Computed values

trigonal In3SCl7 (P3m1) / r2SCAN+rVV10 / V/N 26 Å³/atom
triclinic Bi2S6O21 (P-1) / r2SCAN+rVV10 / V/N 13 Å³/atom
Mg2Si0.486Sn0.514 (Fm-3m), random solid solution / r2SCAN / V/N 24 Å³/atom
rhombohedral Y6RuO12 (R-3) / r2SCAN / V/N 13 Å³/atom
GdGa0.875Ti0.125O3 (Pnma), random solid solution / r2SCAN+U / V/N 11 Å³/atom
Nb3Te0.75Rh0.25 (Pm-3n), random alloy / r2SCAN / V/N 18 Å³/atom
orthorhombic LaOS (Cmce) / r2SCAN / V/N 20 Å³/atom; vs expt.: volume 19.43 Å³/atom (diffraction)
hexagonal LaHAt2 (P6_3/mmc) / r2SCAN+rVV10 / V/N 32 Å³/atom